Computed values

- HfPdZn4 (P4/mmm): PET-OMAD-S (machine-learned potential) volume 14.9 Å³ per atom
- tetragonal Ba2 Cl1 In1 O3 (P4/nmm): DFT (PBEsol) volume 18.8 Å³ per atom
- PtPdIn (C2/m): DFT (r2SCAN) volume 16.6 Å³ per atom
- tetragonal Na1 Rb1 S1 (P4/nmm): PET-OMAD-S (machine-learned potential) volume 27.2 Å³ per atom [lab value: volume 27.78 Å³/atom (diffraction)]
- rhombohedral Cd1 S1 (R3m): hybrid DFT (HSE06) volume 25.5 Å³ per atom [lab value: Cd1 S1 (F-43m): volume 24.81 Å³/atom (diffraction)]
- hexagonal Cr1 P1 Ti1 (P-62m): HSE12s volume 12.3 Å³ per atom [lab value: volume 12.96 Å³/atom (diffraction)]
- Sc2ZnGa (Fm-3m): DFT (PBEsol) volume 18.0 Å³ per atom
- monoclinic Ge2 Se1 Te1 Zn2 (Pm): DFT (LDA) volume 20.2 Å³ per atom
- hexagonal Cs1 Po1 (P63/mmc): PBEsol+D3 volume 52.4 Å³ per atom
- tetragonal F6 Mg1 Sn1 (P4/mmm): PET-MAD-S 1.6+D3(BJ) (machine-learned potential) volume 16.0 Å³ per atom
- HfTe3 (P21/m): HSE06+D3(BJ) volume 26.9 Å³ per atom
- zinc-blende MgTe: DFT (PBEsol) volume 33.4 Å³ per atom [lab value: MgTe (P63mc): volume 33.00 Å³/atom (diffraction)]
- monoclinic Ru1 Se1 Te1 (P21/c): hybrid DFT (HSE06) volume 20.3 Å³ per atom
- monoclinic Al2 Ga3 In1 Mn6 (Cm): DFT (PBEsol) volume 13.4 Å³ per atom
- trigonal C1 F2 Sc2 (P-3m1): PET-MAD-S 1.6+D3(BJ) (machine-learned potential) volume 12.4 Å³ per atom
- W2Co2Cu3Ni (Fmmm): HSEsol (remark: doubtful: it relaxed to a cell whose proportions differ from the given one's by over 8%) volume 11.9 Å³ per atom
- monoclinic Mo1 Re1 S3 Se1 (Cm): r2SCAN+D3(BJ) volume 18.4 Å³ per atom
- monoclinic Hg1 Pb1 Se5 Sn3 (Cm): MACE-MPA-0 (machine-learned potential) (remark: doubtful: the cells may differ in a second way, such as a distortion that only some of them made, so their differences needn't come from the stated change) volume 27.4 Å³ per atom
- orthorhombic Cu2 In3 Ni2 (Fmm2): DFT (PBEsol) volume 14.8 Å³ per atom
- monoclinic Mg2 S5 Se3 Ta4 (Pm): DFT (PBEsol) volume 18.6 Å³ per atom
- Ba3In2Ge4 (C2/m): DFT (PBEsol) volume 28.1 Å³ per atom
- cubic H1 La1 O1 (F-43m): DFT (PBEsol) volume 14.8 Å³ per atom
- orthorhombic O4 Se1 Te1 (C2221): DFT (r2SCAN) volume 14.4 Å³ per atom [lab value: O4 Se1 Te1 (P1): volume 15.14 Å³/atom (diffraction)]
- monoclinic As3 Ca3 Hg2 P1 (Cm): hybrid DFT (HSE06) volume 23.7 Å³ per atom
- monoclinic Ag1 La1 Sr1 Te3 (P21/m): DFT (PBEsol) volume 32.3 Å³ per atom
- V2CdBr6 (C2/m): SevenNet-l3i5+D3(BJ) (machine-learned potential) (remark: not the ground state) volume 26.3 Å³ per atom
- orthorhombic Be1 Se2 Zn1 (Pmc21): DFT (PBEsol) volume 19.5 Å³ per atom
- rhombohedral Cs2 K2 Sb2 Zn1 (R-3m): SevenNet-0 (machine-learned potential) volume 50.3 Å³ per atom
- monoclinic Lu1 Si4 Y3 (Cm): hybrid DFT (HSE06) volume 21.3 Å³ per atom
- orthorhombic La4 Mn2 Ni1 Pt5 Si8 (Fmm2): hybrid DFT (HSE06) volume 18.0 Å³ per atom
- hexagonal As1 Bi1 K6 (P-6m2): MACE-MPA-0 (machine-learned potential) volume 41.8 Å³ per atom
- monoclinic Co1 Fe5 Mn1 Ni5 (Cm): DFT (PBEsol) volume 10.9 Å³ per atom